Computed values

FeTeBr in R3m / rVV10 (remark: not the ground state) / largest local spin magnetic moment μ_spin: 1.159 Bohr magnetons
manganese monoselenide (MnSe) in P-3m1, +1% biaxial strain in the (0001) plane / rev-vdW-DF2 / largest local spin magnetic moment μ_spin: 3.700 Bohr magnetons / median ħω of optical transitions: 3.014 eV / strain-induced change in total energy: 0.987 meV atom⁻¹ / mean in-plane normal stress in the tension-positive convention: 0.752 GPa
ilmenite-type nickel titanium trioxide / WC / largest local spin magnetic moment μ_spin: 1.525 Bohr magnetons [measured: ordered moment 2.25 μB (powder, for Ni, neutron diffraction)]
FeMnCs2C6N6 in Fm-3m / DFT-HSE06 / largest local spin magnetic moment μ_spin: 4.564 Bohr magnetons
NdLa3Te4Cl4 in Fmm2 / DFT-HSE06 / largest local spin magnetic moment μ_spin: 2.879 Bohr magnetons
NiPt2Fe3Mn2 in Pmm2 / DFT-PBEsol (remark: not the ground state) / largest local spin magnetic moment μ_spin: 2.974 Bohr magnetons
V5Sr2Ba3O14 in P1 / DFT-r2SCAN / largest local spin magnetic moment μ_spin: 2.030 Bohr magnetons
NiIn2SnO6 in R3 / DFT-r2SCAN / largest local spin magnetic moment μ_spin: 1.693 Bohr magnetons
SnNiCu2O4 in P2/m, spins up-down-up-down / DFT-HSE06 / largest local spin magnetic moment μ_spin: 1.700 Bohr magnetons / total energy relative to the ferromagnetically initialised calculation: -3.007 meV per Ni atom
Pd6RhV in P4/mmm / DFT-r2SCAN (remark: doubtful: the cells may be in different spin or electronic states, so their differences needn't come from the stated change) / largest local spin magnetic moment μ_spin: 1.807 Bohr magnetons
WVS3Se in P3m1 / HISS / largest local spin magnetic moment μ_spin: 1.197 Bohr magnetons
CuLaSb2O7Cl in P4/mmm, at 3 GPa / PBEsol+SOC / largest local spin magnetic moment μ_spin: 0.558 Bohr magnetons / largest absolute orbital contribution to an atom's magnetic moment: 0.039 Bohr magnetons
CrRbSe2 in R-3m, spins up-up-down-down / TASK / largest local spin magnetic moment μ_spin: 3.110 Bohr magnetons
NiHgC4N4S4 in I-4 / DFT-HSE06 / largest local spin magnetic moment μ_spin: 1.713 Bohr magnetons
FeLu2LiO6 in R-3, spins parallel / r2SCANh / largest local spin magnetic moment μ_spin: 2.557 Bohr magnetons
CrCoS2Br2, two-dimensional structure, -2% uniaxial strain along a shortest lattice vector / DFT (LDA) / largest local spin magnetic moment μ_spin: 2.615 Bohr magnetons